Cd3 Pb4 Se1 Te6 (No. 2) by r²SCAN -> lattice parameter along the a axis 4.464 Å, b 7.691 Å, c lattice constant 13.29 Å
ordered In₀.₂Ga₀.₈As (No. 119) by r²SCAN -> lattice parameter along the a axis 4.062 Å, c lattice constant 28.89 Å
Au-Ag-Al compound Au₃Ag₇Al (No. 143) by r²SCAN -> lattice parameter along the a axis 5.716 Å, c lattice constant 7.027 Å
Bi1 N1 Sr3 (No. 194), point defect O_N, 1 out of 6 by r²SCAN -> lattice parameter along the a axis 7.335 Å, c lattice constant 6.377 Å, ⟨d_NN⟩ (dopant site, 6-fold coordination) 2.559 Å, lattice volume change on a per-atom basis 0.173 %
Ga5 In3 Se7 Te1 (No. 156) by r2SCAN+D3(BJ) -> lattice parameter along the a axis 3.885 Å, c lattice constant 33.16 Å
barium nickel germanide (BaNiGe) (No. 62) by r²SCAN -> lattice parameter along the a axis 6.016 Å, b 4.173 Å, c lattice constant 12.05 Å, crystallographic density D_x 5.897 g/cm³, average distance from each atom to its closest neighbor 2.583 Å, shortest interatomic contact 2.301 Å [experiment: a = 5.969, b = 4.195, c = 11.993 Å (orthorhombic anti-SnFCl type, 300 K, Pnma setting, X-ray diffraction, on the paper's own axes)]
CoPt9Sn2 (P4/mmm), Zn substituting for Sn, 1 in 4 by GGA-PBEsol (remark: not the ground state) -> lattice parameter along the a axis 3.927 Å, c lattice constant 11.82 Å, ⟨d_NN⟩ (dopant site, 12-fold coordination) 2.779 Å, lattice volume change on a per-atom basis -1.668 %
C15 TaCr₂, point defect Sc_Ta, 1 out of 8 by r²SCAN -> lattice parameter along the a axis 6.908 Å, ⟨d_NN⟩ (dopant site, 16-fold coordination) 2.902 Å, lattice volume change on a per-atom basis 0.639 %
Br1 H1 Pb1 Se1 (No. 12), point defect I_Br, 1 out of 6 by r2SCAN+rVV10 -> lattice parameter along the a axis 11.68 Å, b 4.359 Å, c lattice constant 9.115 Å, ⟨d_NN⟩ (dopant site, 3-fold coordination) 3.113 Å, lattice volume change on a per-atom basis 1.590 %
HfV6Ge6 (P6/mmm) by r²SCAN -> lattice parameter along the a axis 5.144 Å, c lattice constant 8.399 Å, crystallographic density D_x 7.937 g/cm³, average distance from each atom to its closest neighbor 2.605 Å, shortest interatomic contact 2.561 Å
rubidium sodium selenide (RbNaSe) (No. 129) by HSE -> lattice parameter along the a axis 4.878 Å, c lattice constant 7.885 Å, crystallographic density D_x 3.318 g/cm³, average distance from each atom to its closest neighbor 3.125 Å, shortest interatomic contact 2.941 Å
strontium rhodium nitride (Sr₃RhN₃) (No. 176) by r²SCAN -> lattice parameter along the a axis 7.653 Å, c lattice constant 5.314 Å, crystallographic density D_x 5.025 g/cm³, average distance from each atom to its closest neighbor 2.211 Å, shortest interatomic contact 1.893 Å
titanium sulfide (TiS) (No. 187), point defect P_S, 1 out of 27 by r²SCAN -> lattice parameter along the a axis 3.267 Å, c lattice constant 3.216 Å, ⟨d_NN⟩ (dopant site, 6-fold coordination) 2.473 Å, lattice volume change on a per-atom basis 0.200 %
Co3Ge4 (C2/m) by r²SCAN -> lattice parameter along the a axis 11.24 Å, b 3.681 Å, c lattice constant 4.773 Å, crystallographic density D_x 8.028 g/cm³, average distance from each atom to its closest neighbor 2.372 Å, cell angle beta (conventional cell) 101.7 degrees
Al-Ir-Co compound AlIrCo₄ (No. 216) by r²SCAN -> lattice parameter along the a axis 6.605 Å, crystallographic density D_x 10.49 g/cm³, average distance from each atom to its closest neighbor 2.455 Å, avg. distance from Al to its 16 NNs 2.767 Å
TaPt2Pd (Pmmn), Zr substituting for Ta, 1 in 8 by r²SCAN -> lattice parameter along the a axis 4.577 Å, b 5.564 Å, c lattice constant 4.880 Å, ⟨d_NN⟩ (dopant site, 12-fold coordination) 2.827 Å, lattice volume change on a per-atom basis 0.670 %